DFT results

At the PBEsol level, ScCuFe₂S₄ (space group P4/mmm) shows a density of states N(E) averaged over approximately E_F ± 0.2 eV of 0.582 states/eV per atom, a spin polarization ratio near the Fermi energy of 6.87 % and a maximum local spin moment of 2.263 μB.
According to LDA, MoNbSe₄ (space group P-6m2) has a density of states N(E) averaged over approximately E_F ± 0.2 eV of 0.473 states/eV per atom.
At the PBE level, LuB6 (space group Pm-3m) shows a density of states N(E) averaged over approximately E_F ± 0.2 eV of 0.118 states/eV per atom, a shear modulus (VRH average) of 58.01 GPa, a Young's modulus (Voigt–Reuss–Hill average) of 156.4 GPa, a C11 of 440.7 GPa, a C12 of 37.14 GPa and a C44 of 16.18 GPa.
At the SCAN level, HfTiN2 (space group P-6m2) shows a density of states N(E) averaged over approximately E_F ± 0.2 eV of 0.253 states/eV per atom.
At the PBEsol level, MoP (space group P-6m2) (-1% biaxial strain in the (0001) plane) shows a density of states N(E) averaged over approximately E_F ± 0.2 eV of 0.372 states/eV per atom, an average v_F of 6.455 10⁵ m/s, an E(ε) − E(0) of 3.655 meV atom⁻¹ and an avg. in-plane stress (+ = tension) of -3.998 GPa.
At the PBEsol level, La₂PtAu (space group Amm2) (shear strain of +1.2% between the [010] and [100] directions) shows a density of states N(E) averaged over approximately E_F ± 0.2 eV of 0.816 states/eV per atom, an E(ε) − E(0) of 0.356 meV atom⁻¹ and a shear stress of 0.372 GPa.
At the PBE level, Ni₃Hg₂Ga (space group P4/mmm) (-0.75% strain applied along the [110] axis) shows a density of states N(E) averaged over approximately E_F ± 0.2 eV of 0.566 states/eV per atom, an E(ε) − E(0) of 0.268 meV atom⁻¹ and an axial stress under uniaxial loading (tensile positive) of -0.747 GPa.
At the PBEsol level, a two-dimensional structure of Sn₂GeTe₄Se₂ shows a density of states N(E) averaged over approximately E_F ± 0.2 eV of 0.387 states/eV per atom.
According to revTPSS, Fe3NiP4 (space group Pm) (-1.5% uniaxial strain along [100]) has a density of states N(E) averaged over approximately E_F ± 0.2 eV of 0.326 states/eV per atom, an E(ε) − E(0) of 3.159 meV atom⁻¹ and an axial stress under uniaxial loading (tensile positive) of -6.069 GPa.
At the r2SCAN+rVV10 level, fcc Ir (space group Fm-3m) shows a density of states N(E) averaged over approximately E_F ± 0.2 eV of 0.900 states/eV per atom, an average v_F of 7.968 10⁵ m/s, a polarization-averaged intraband plasma energy of 10.74 eV and a ρ_0λ averaged over transport directions of 3.735 10⁻¹⁶ Ω m². In the lab, Ir (Fm-3m) shows a product of resistivity and mean free path of 3.8 10⁻¹⁶ Ω m² (film, 295 K, by Fuchs' model, Fuchs-Sondheimer fit of resistivity against thickness).
At the PBE+rVV10L level, FeIr₃Ni₃Ge (space group P4mm) (remark: not the ground state) shows a density of states N(E) averaged over approximately E_F ± 0.2 eV of 1.024 states/eV per atom, a spin polarization ratio near the Fermi energy of 1.27 % and a maximum local spin moment of 2.547 μB.
According to PBE, RuRhGa2 (space group P4/mmm) has a density of states N(E) averaged over approximately E_F ± 0.2 eV of 0.376 states/eV per atom and an average v_F of 5.722 10⁵ m/s.
According to LDA, CaSn₂ZnSe₄ (space group P4mm) (at 1 GPa) has a density of states N(E) averaged over approximately E_F ± 0.2 eV of 0.220 states/eV per atom.
At the AM05 level, LiNi₃Cu₃Ga (space group Amm2) shows a density of states N(E) averaged over approximately E_F ± 0.2 eV of 0.533 states/eV per atom.
At the PBE level, Sc₂TaAsN₄ (space group P-6m2) (lattice fixed to that of Sc₂TaSbN₄) (remark: doubtful) shows a density of states N(E) averaged over approximately E_F ± 0.2 eV of 0.111 states/eV per atom.
According to PBEsol, GaAlO₃ (space group Pm-3m) (lattice fixed to that of InAlO₃) has a density of states N(E) averaged over approximately E_F ± 0.2 eV of 0.439 states/eV per atom, a shear modulus (VRH average) of 63.57 GPa, a Young's modulus (Voigt–Reuss–Hill average) of 168.2 GPa, a C11 of 250.3 GPa, a C12 of 113.0 GPa and a C44 of 60.39 GPa.
At the LDA (VWN) level, FeCl₂ (space group R-3m) shows a density of states N(E) averaged over approximately E_F ± 0.2 eV of 0.832 states/eV per atom, an average v_F of 1.382 10⁵ m/s, a spin polarization ratio near the Fermi energy of -100 % and a maximum local spin moment of 3.492 μB. In experiments on it, the ordered moment is 4.4 μB (hexagonal, for Fe, neutron diffraction).
At the PBEsol+SOC level, WAg (space group R-3m) shows a density of states N(E) averaged over approximately E_F ± 0.2 eV of 0.596 states/eV per atom and an average v_F of 5.756 10⁵ m/s.
According to r2SCAN, B2 TiPt (space group Pm-3m) has a density of states N(E) averaged over approximately E_F ± 0.2 eV of 1.357 states/eV per atom and an average v_F of 3.971 10⁵ m/s.
At the r2SCAN+rVV10 level, Ag2InSn (space group Cmmm) (remark: doubtful) shows a density of states N(E) averaged over approximately E_F ± 0.2 eV of 0.279 states/eV per atom.
According to WC, Ag₂Cu₃InSn₂ (space group Pm) (at 1.5 GPa) has a density of states N(E) averaged over approximately E_F ± 0.2 eV of 0.340 states/eV per atom.
At the PBE level, AgIn2 (space group R3m) (-1.5% uniaxial strain along [11-20]) shows a density of states N(E) averaged over approximately E_F ± 0.2 eV of 0.426 states/eV per atom and an axial stress under uniaxial loading (tensile positive) of -0.073 GPa.
According to PBE, Cd₃ZnN (space group Pm-3m) has a density of states N(E) averaged over approximately E_F ± 0.2 eV of 0.473 states/eV per atom.
At the LDA level, LaN (space group Fm-3m) (lattice fixed to that of TmN) shows a density of states N(E) averaged over approximately E_F ± 0.2 eV of 0.371 states/eV per atom.